Simulation summary

InGa2BN4 in P3m1, at 8 GPa; GFN1-xTB (tight binding); average volume per atom 11.3 Å^3/atom
In2AlSb3 in P3m1, No. 156; PBE+D3(BJ); lowest optical-branch frequency at the BZ center (negative for an imaginary mode) 25.08 1/cm
perovskite potassium magnesium fluoride in Pm-3m, No. 221; WC; VRH Poisson's ratio 0.232; speed of sound (longitudinal, polycrystalline) 6.496 km/s; aggregate shear-wave velocity V_S 3.836 km/s; Debye characteristic temperature from elastic data 541.1 K [observed: Poisson's ratio = 0.234 (cubic perovskite, 298 K, Hill average of single-crystal elastic constants, ultrasonic pulse), longitudinal speed of sound = 6.669 km/s (cubic perovskite, 293 K, Hill average of single-crystal elastic constants, ultrasonic pulse), transverse speed of sound = 3.938 km/s (cubic perovskite, 298 K, Hill average of single-crystal elastic constants, ultrasonic pulse), Debye temperature = 547 K (295 K, from elastic constants, from the room-temperature average sound velocity listed by Poirier)]
CsKMnF4 in I4mm; PBEsol+U; average volume per atom 18.0 Å^3/atom
iron(II) sulfide in Cmme, No. 67, fixed FeSe cell; DFT-LDA; magnetic moment 0.00 μ_B/atom
Ge4Te3Se, 2D slab; HSEsol; calculated band gap 1.27 eV
HfReS2Te2 in Imm2, No. 44; GGA-PBEsol (remark: doubtful: it includes the strain energy of another functional's geometry); formation energy from the elements -0.71 eV/atom
Sr2PbZrO6 in Fm-3m, No. 225, external pressure of 5 GPa; r²SCAN; conduction-band effective mass 0.38 m_0